Simulation summary

Mo4ScZr (#216) by HSE06 → Poisson's ratio (Hill average) 0.346, longitudinal speed of sound in a polycrystal 5.887 km/s, transverse speed of sound in a polycrystal 2.860 km/s, elastic Debye temperature 365.6 K
In4LaY (#216) by HSE06 → Poisson's ratio (Hill average) 0.284, longitudinal speed of sound in a polycrystal 3.786 km/s, transverse speed of sound in a polycrystal 2.080 km/s, elastic Debye temperature 232.2 K
AgIn2Ir (#47) by PBEsol → Poisson's ratio (Hill average) 0.390, longitudinal speed of sound in a polycrystal 3.649 km/s, transverse speed of sound in a polycrystal 1.547 km/s, elastic Debye temperature 199.2 K
GaNb6Pd (#200) by PBEsol → Poisson's ratio (Hill average) 0.338, longitudinal speed of sound in a polycrystal 5.572 km/s, transverse speed of sound in a polycrystal 2.757 km/s, elastic Debye temperature 359.6 K
N4YZr3 (#221) by r²SCAN → Poisson's ratio (Hill average) 0.222, longitudinal speed of sound in a polycrystal 8.131 km/s, transverse speed of sound in a polycrystal 4.862 km/s, elastic Debye temperature 688.3 K
AlMoTiZn (#47) by PBEsol → Poisson's ratio (Hill average) 0.281, longitudinal speed of sound in a polycrystal 6.289 km/s, transverse speed of sound in a polycrystal 3.469 km/s, elastic Debye temperature 469.8 K
ordered NbAs0.5P0.5 (#44) by PBEsol → Poisson's ratio (Hill average) 0.261, longitudinal speed of sound in a polycrystal 6.702 km/s, transverse speed of sound in a polycrystal 3.810 km/s, elastic Debye temperature 496.9 K
F6MgSn (#225) by PBEsol+D3(BJ)-ATM → Poisson's ratio (Hill average) 0.290, longitudinal speed of sound in a polycrystal 6.112 km/s, transverse speed of sound in a polycrystal 3.322 km/s, elastic Debye temperature 444.2 K
Pt7Te (Fm-3m) by vdW-DF3-opt1 → Poisson's ratio (Hill average) 0.442, longitudinal speed of sound in a polycrystal 3.765 km/s, transverse speed of sound in a polycrystal 1.215 km/s, elastic Debye temperature 163.1 K
AlAsO4 (F-43m) by PBEsol → Poisson's ratio (Hill average) 0.367, longitudinal speed of sound in a polycrystal 8.058 km/s, transverse speed of sound in a polycrystal 3.698 km/s, elastic Debye temperature 456.4 K
CCdSc3 (#221) by PBEsol → Poisson's ratio (Hill average) 0.283, longitudinal speed of sound in a polycrystal 5.965 km/s, transverse speed of sound in a polycrystal 3.280 km/s, elastic Debye temperature 412.6 K
YCrF6 (Fm-3m) by PBEsol → Poisson's ratio (Hill average) 0.316, longitudinal speed of sound in a polycrystal 6.845 km/s, transverse speed of sound in a polycrystal 3.550 km/s, elastic Debye temperature 462.8 K
InLiMoOs (#216) by HSE12s → Poisson's ratio (Hill average) 0.383, longitudinal speed of sound in a polycrystal 4.822 km/s, transverse speed of sound in a polycrystal 2.102 km/s, elastic Debye temperature 287.0 K
CsN2P (#227) by PBEsol → Poisson's ratio (Hill average) 0.205, longitudinal speed of sound in a polycrystal 7.697 km/s, transverse speed of sound in a polycrystal 4.688 km/s, elastic Debye temperature 644.1 K
Mo2NbTi (#44) by PBEsol → Poisson's ratio (Hill average) 0.343, longitudinal speed of sound in a polycrystal 5.896 km/s, transverse speed of sound in a polycrystal 2.883 km/s, elastic Debye temperature 383.6 K
half-Heusler HfNiPb by PBEsol → Poisson's ratio (Hill average) 0.265, longitudinal speed of sound in a polycrystal 4.191 km/s, transverse speed of sound in a polycrystal 2.370 km/s, elastic Debye temperature 293.6 K
LiMgAs (F-43m) by PBEsol → Poisson's ratio (Hill average) 0.197, longitudinal speed of sound in a polycrystal 5.711 km/s, transverse speed of sound in a polycrystal 3.509 km/s, elastic Debye temperature 429.0 K
NiPdSi2 (#8) by PBEsol → Poisson's ratio (Hill average) 0.396, longitudinal speed of sound in a polycrystal 5.452 km/s, transverse speed of sound in a polycrystal 2.260 km/s, elastic Debye temperature 325.6 K
AsAuBP (#25) by PBEsol → Poisson's ratio (Hill average) 0.280, longitudinal speed of sound in a polycrystal 5.033 km/s, transverse speed of sound in a polycrystal 2.783 km/s, elastic Debye temperature 365.9 K
cubic Al3Ti by PBEsol → Poisson's ratio (Hill average) 0.227, longitudinal speed of sound in a polycrystal 7.801 km/s, transverse speed of sound in a polycrystal 4.634 km/s, elastic Debye temperature 614.0 K [experiment: Al3Ti (I4/mmm): Poisson's ratio 0.16 (single crystal), Debye temperature 681 K (single crystal, 295 K, from elastic constants, ultrasonic velocities)]
AlNbO4 (#216) by PBEsol → Poisson's ratio (Hill average) 0.401, longitudinal speed of sound in a polycrystal 7.585 km/s, transverse speed of sound in a polycrystal 3.088 km/s, elastic Debye temperature 362.6 K
CaSiF6 (Fm-3m) by LDA → Poisson's ratio (Hill average) 0.329, longitudinal speed of sound in a polycrystal 6.828 km/s, transverse speed of sound in a polycrystal 3.447 km/s, elastic Debye temperature 471.3 K
AgGaSr2 (#38) by PBEsol → Poisson's ratio (Hill average) 0.321, longitudinal speed of sound in a polycrystal 3.127 km/s, transverse speed of sound in a polycrystal 1.604 km/s, elastic Debye temperature 171.7 K
IrW3 (#223) by BEEF-vdW → Poisson's ratio (Hill average) 0.311, longitudinal speed of sound in a polycrystal 5.010 km/s, transverse speed of sound in a polycrystal 2.625 km/s, elastic Debye temperature 347.8 K
Fe (#225) by r²SCAN (remark: doubtful) → Poisson's ratio (Hill average) 0.256, longitudinal speed of sound in a polycrystal 7.743 km/s, transverse speed of sound in a polycrystal 4.434 km/s, elastic Debye temperature 682.2 K [experiment: Fe (Im-3m): longitudinal speed of sound 5.85 km/s (plate (bulk) velocity), transverse speed of sound 3220 m/s; Fe (α, Im-3m): Poisson's ratio 0.29 (298 K), Debye temperature 467 K (bulk)]
PdAl (R-3m) by PET-OMAD-S (machine-learned potential) → Poisson's ratio (Hill average) 0.344, longitudinal speed of sound in a polycrystal 5.343 km/s, transverse speed of sound in a polycrystal 2.605 km/s, elastic Debye temperature 360.8 K
V3Te (Pm-3n) by r²SCAN → Poisson's ratio (Hill average) 0.265, longitudinal speed of sound in a polycrystal 6.454 km/s, transverse speed of sound in a polycrystal 3.648 km/s, elastic Debye temperature 494.4 K
HfPt7 (Fm-3m) by HSE06 → Poisson's ratio (Hill average) 0.368, longitudinal speed of sound in a polycrystal 4.163 km/s, transverse speed of sound in a polycrystal 1.903 km/s, elastic Debye temperature 255.4 K
C4Hf3Nb (#221) by PBEsol → Poisson's ratio (Hill average) 0.201, longitudinal speed of sound in a polycrystal 6.721 km/s, transverse speed of sound in a polycrystal 4.111 km/s, elastic Debye temperature 592.2 K
InLa7 (#225) by HSE06 → Poisson's ratio (Hill average) 0.305, longitudinal speed of sound in a polycrystal 2.644 km/s, transverse speed of sound in a polycrystal 1.401 km/s, elastic Debye temperature 142.3 K
AgW3 (#71) by PBEsol → Poisson's ratio (Hill average) 0.346, longitudinal speed of sound in a polycrystal 4.726 km/s, transverse speed of sound in a polycrystal 2.295 km/s, elastic Debye temperature 305.1 K
RhSbZr (#216) by r²SCAN → Poisson's ratio (Hill average) 0.299, longitudinal speed of sound in a polycrystal 5.354 km/s, transverse speed of sound in a polycrystal 2.869 km/s, elastic Debye temperature 346.7 K